DFT results

compound  symmetry  system  expt.  theory  remark  result
Sn4BiAsP  P21/m, monoclinic  -  -  PBEsol  -  electronic density of states near the Fermi level (within about 0.4 eV) 0.411 states/eV per atom; Sn4BiP2–Sn4BiAs2 mixing energy (R-3m endmembers as reference) 1.922 meV/atom
Zr2TiMo3N6  P312, trigonal  neutral missing Mo atom (VMo) (site 2 of 3), 36-atom supercell, referenced to the pure elements  -  mBEEF  doubtful: it includes the strain energy of another functional's geometry  formation energy E_f 2.33 eV
CaCu2Al  P63/mmc, hexagonal  neutral Ca antisite on the Al site (CaAl), 32-atom supercell, referenced to the pure elements  -  PBEsol  doubtful  formation energy E_f 2.06 eV
(100)-oriented Sc2SnO2 surface  I4/mmm, tetragonal  3.6 Å thick  -  r2SCAN  -  electronic density of states near the Fermi level (within about 0.2 eV) 0.632 states/eV per atom
(11-20)-oriented LaIrAl2 surface  R3m, rhombohedral  8.7 Å thick  -  LDA  doubtful: it includes the strain energy of another functional's geometry  surface energy σ 1.40 J m-2
CaScSn6  P4/mmm, tetragonal  Ta-for-Sc substitution (TaSc), site fraction 1/4  -  PBEsol  -  unit-cell parameter a 4.648 Å; c-axis lattice parameter 9.138 Å; average bond length at the dopant site (12 nearest neighbors) 3.274 Å; relative change in mean atomic volume 0.173 %
Sc2InN  Cmcm, orthorhombic  -  -  HSE06  doubtful: it includes the strain energy of another functional's geometry  formation energy per atom -1.23 eV/atom
HfPtS2Se2  P-3m1, trigonal  I-for-Se substitution (ISe), site fraction 1/8  -  r2SCAN  doubtful: it includes the strain energy of another functional's geometry  substitutional energy 1.10 eV
In2GaSb3  P3m1  B substituting for Ga (site 1 of 2), 1 in 8  -  r2SCAN  -  unit-cell parameter a 4.500 Å; c-axis lattice parameter 22.32 Å; average bond length at the dopant site (4 nearest neighbors) 2.443 Å; relative change in mean atomic volume -1.578 %
Hg3ZnS2Se2  Pmm2  P substituting for S (next to 4 Hg), 1 in 8  -  WC  doubtful: it includes the strain energy of another functional's geometry  substitutional energy 1.38 eV
βII-lithium manganese silicate  -  -  -  mTASK  -  theoretical widest DOS gap near the Fermi level EF 4.593 eV; theoretical E_LUMO − E_HOMO 4.593 eV
Pb2SiO4 (lead orthosilicate)  Pnma, orthorhombic  -  Pb2SiO4 (phase not stated): formation enthalpy = -1376.5 kJ/mol  MACE-MPA-0 (machine-learned potential)  -  formation energy per atom -2.01 eV/atom
(100)-oriented Ag2GeSSe2 surface  Cmc21, orthorhombic  12.1 Å thick  -  LDA  doubtful: it includes the strain energy of another functional's geometry  surface energy σ 0.26 J m-2
Ti4VFe5  P4/mmm  (110) surface, 8.2 Å film  -  r2SCAN  doubtful  magnetic moment per atom 0.31 Bohr magnetons per atom
M-yttrium niobate  -  As-for-Nb substitution (AsNb), site fraction 1/4  undoped YNbO4 (monoclinic fergusonite, C2/c): band gap = 4.56 eV (powder, 300 K, diffuse reflectance)  TPSS  -  theoretical widest DOS gap near the Fermi level EF 4.108 eV; theoretical E_LUMO − E_HOMO 4.108 eV
HfCoSi  Pnma, orthorhombic  W-for-Hf substitution (WHf), 12.5% W doping  -  AM05  -  electronic density of states near the Fermi level (within about 0.4 eV) 0.633 states/eV per atom